Simulation summary

When As substituting for O (next to 3 Cd and 1 Zn) in CdZn2O3 (P63mc) (1 in 18) is calculated with DFT-PBEsol, the calculated E$_{gap}$ (HOMO-LUMO) is 0.000 eV.
We ran revPBE on a (11-20)-oriented surface of B$_2$NP (R3m) (5.8 Å film) and found that its valence band maximum below the vacuum level is 5.28 eV.
We ran DFT-PBEsol on InGaAl₂Sb₄ (Pm) (remark: doubtful: the gap is so narrow that the bands may be inverted) and found that its electron effective mass is 0.04 m_0.
When a (0 1 0)-oriented surface of tantalum(V) oxide (Pmmn) (6.6 Å film) is calculated with DFT-PBE, the calculated electronic band gap is 1.96 eV. Experimentally, Ta2O5 (phase not stated) has a band gap of 4.0 eV (n-type).
We ran DFT-PBEsol on HfZr$_3$ (P6$_3$/mmc) and found that its formation energy per atom is 0.00 eV/atom.
We ran PBE+D3(BJ) on a (1 1 0)-oriented surface of zinc telluride (6.6 Å film) and found that its valence band maximum below the vacuum level is 5.27 eV. Experimentally, the (110) surface of ZnTe (F-43m) has an ionisation energy of 5.76 eV ((110) face).
When the (11-20) surface of Al2PAs (R3m) (3.9 Å film) is calculated with vdW-DF-cx, the conduction band minimum below the vacuum level is 3.57 eV.
We ran rev-vdW-DF2 on a sheet of PtNiS2 (R3m) (1 layer) and found that its calculated electronic band gap is 0.00 eV.
We ran PET-MAD-S 1.6 (machine-learned potential) on Ge$_2$BiSbTe$_5$ (Cm) and found that its frequency of the highest optical mode at Γ in the computed cell is 160.9 cm-1.
We ran DFT-PBE on Sc$_4$InAl$_2$N$_7$ (R3m) and found that its formation energy per atom is -1.31 eV/atom.
We ran DFT-PBEsol on beta-trisilicon tetranitride (P6$_3$/m) (remark: doubtful: it includes the strain energy of another functional's geometry) and found that its formation energy per atom is -1.26 eV/atom. In the lab, Si3N4 (P63/m) shows a formation enthalpy of -828 kJ/mol (powder, 298.15 K, fluorine combustion calorimetry).
When a 2D slab of arsenic(III) selenide (R-3m) (1 layer) is calculated with DFT (LDA), the valence band maximum below the vacuum level is 5.61 eV.
When CuAl$_7$ (P2/m) is calculated with r2SCAN+rVV10, the DOS within ~0.4 eV of E$_F$ is 0.361 states/eV per atom.
We ran PBE+D3(BJ) on a Cl-for-S substitution (site 3 of 3) in W$_2$S$_3$Te (R3m) (16.7% Cl) and found that its calculated E$_{gap}$ (HOMO-LUMO) is 0.000 eV.
We ran DFT-PBE on a (0 0 1)-oriented surface of rocksalt tantalum(IV) carbide (17.9 Å film) and found that its γ$_{surf}$ is 1.58 J/m^2. Experimentally, TaC (phase not stated) has a mean surface energy of 1.29 J/m² (1373 K).
We ran DFT (LDA) on MgAg$_2$La (Fm-3m) and found that its DOS within ~0.4 eV of E$_F$ is 0.700 states/eV per atom.
We ran DFT-PBEsol on a Sn-for-Bi substitution in Li$_2$NbBiO$_6$ (R3) (1 in 4) and found that its a-axis lattice constant is 5.318 angstrom, its c-axis length is 14.29 angstrom, its mean distance between the dopant and its 6 nearest neighbours is 2.090 angstrom and its relative variation of the volume per atom is -1.031 %.
We ran HSEsol on a (11-20)-oriented surface of SrGeTeS$_6$ (P312) (12.7 Å film) (remark: doubtful: the cells may differ in a second way, such as a distortion that only some of them made, so their differences needn't come from the stated change) and found that its calculated electronic band gap is 2.43 eV.
When Pd$_6$Bi$_3$SbSe$_4$ (Cm) is calculated with DFT-PBE, the DOS within ~0.4 eV of E$_F$ is 0.340 states/eV per atom and the mixing energy relative to Pd$_3$Bi$_2$Se$_2$ and Pd$_3$Sb$_2$Se$_2$ in the C2/m structure is -7.187 meV per atom.
When CoNi$_3$Al$_4$ (Im-3m) is calculated with DFT (LDA), the magnetic moment is 0.00 μB per atom.
When a (110) film of HfCd (about 9 Å thick ({100} on the underlying cubic axes), with Tl for the outermost Cd) is calculated with DFT-r2SCAN, the DOS within ~0.2 eV of E$_F$ is 0.868 states/eV per atom.
We ran DFT-PBEsol on a (1 0 0)-oriented surface of CsZr$_2$As$_2$ (I4/mmm) (4.5 Å film) and found that its mean nearest-neighbour distance is 2.812 angstrom, its film thickness (nucleus to nucleus) is 2.011 angstrom and its shortest interatomic distance d$_{min}$ is 2.585 angstrom.
When molybdenum mononitride (P6$_3$/mmc) (under -0.8% of biaxial strain in the (0001) plane) is calculated with DFT-r2SCAN, the DOS within ~0.4 eV of E$_F$ is 0.378 states/eV per atom.
We ran DFT-PBEsol on a Zr-for-Sr substitution in SrAg$_2$ (Imma) (1 in 8) and found that its DOS within ~0.4 eV of E$_F$ is 0.556 states/eV per atom.